Mo3Au5 [Cmmm, orthorhombic], at 6 GPa
functional: HSE06
DOS within ~0.2 eV of E_F: 0.583 states/eV per atom

Sc3RuGa2Zn3 [P-62m, hexagonal]
functional: r²SCAN+SOC
DOS within ~0.2 eV of E_F: 0.844 states/eV per atom

Ti3W3C4 [P3m1]
functional: r2SCAN
DOS within ~0.2 eV of E_F: 0.644 states/eV per atom

MgTi3Fe4 [R-3m, rhombohedral]
functional: PBEsol+SOC
DOS within ~0.2 eV of E_F: 0.938 states/eV per atom
largest local magnetic moment (spin contribution): 0.897 μB
largest orbital moment magnitude on any atom: 0.050 μB

Ga3TiSn2N2 [P3m1]
functional: r2SCAN
DOS within ~0.2 eV of E_F: 0.349 states/eV per atom

L12 Ni3In, +1.8% shear strain between [110] and [001]
functional: rVV10
DOS within ~0.2 eV of E_F: 1.014 states/eV per atom
average band velocity magnitude at E_F: 2.298 10⁵ m/s
spin polarization near the Fermi level: -52.50 %
largest local magnetic moment (spin contribution): 0.262 μB
strain energy: 1.220 meV per atom
τ: 1.636 GPa

HfTi5C2 [Pm, monoclinic]
functional: r2SCAN
DOS within ~0.2 eV of E_F: 0.826 states/eV per atom

TiCo2Sn [P4/mmm], +1% biaxial strain in the (001) plane
functional: mBEEF
DOS within ~0.2 eV of E_F: 0.233 states/eV per atom
average band velocity magnitude at E_F: 5.065 10⁵ m/s
spin polarization near the Fermi level: 52.12 %
largest local magnetic moment (spin contribution): 1.311 μB
experiment: unstrained TiCo2Sn (Fm-3m): ordered moment = 1.03 μB (for Co, Moment per Co)

Zr4CuIn3 [P4/mmm]
functional: r²SCAN+SOC
DOS within ~0.2 eV of E_F: 0.559 states/eV per atom

Al2HfVN4 [R3m]
functional: AM05
DOS within ~0.2 eV of E_F: 0.217 states/eV per atom

MgNi4Ga3 [R-3m]
functional: PBEsol
DOS within ~0.2 eV of E_F: 0.444 states/eV per atom

SrY4S5 [R-3m, rhombohedral], on the lattice of SrY4Se5
functional: LDA
remark: doubtful: the k-mesh, or the interpolation on it, may be too coarse
DOS within ~0.2 eV of E_F: 0.369 states/eV per atom

TiNiCu2 [P21/m, monoclinic], +1% biaxial strain in the (001) plane
functional: LDA
DOS within ~0.2 eV of E_F: 0.694 states/eV per atom

CuSnS3 [R-3, rhombohedral]
functional: r²SCAN+D3(BJ)
DOS within ~0.2 eV of E_F: 0.647 states/eV per atom

CsCl-type cobalt monosilicide
functional: MS2
DOS within ~0.2 eV of E_F: 0.140 states/eV per atom
spin polarization near the Fermi level: 31.60 %
largest local magnetic moment (spin contribution): 0.956 μB

Ir3Pb4 [R-3m, rhombohedral]
functional: optPBE-vdW
DOS within ~0.2 eV of E_F: 0.615 states/eV per atom